| Compound | Symmetry | Theory | Volume [Å³/atom] | expt. |
|---|---|---|---|---|
| YI3 (yttrium triiodide) | R-3 | DFT-LDA | 38.6 | volume = 42.23 Å³/atom (293 K, diffraction) |
| CoCu2 | I4/mmm | GGA-PBE | 11.7 | - |
| Li5CdAg6Sn4 | Fmm2 | PET-MAD-S 1.6 (machine-learned potential) | 18.6 | - |
| Ti2CN | R-3m | PET-MAD-S 1.6 (machine-learned potential) | 9.9 | - |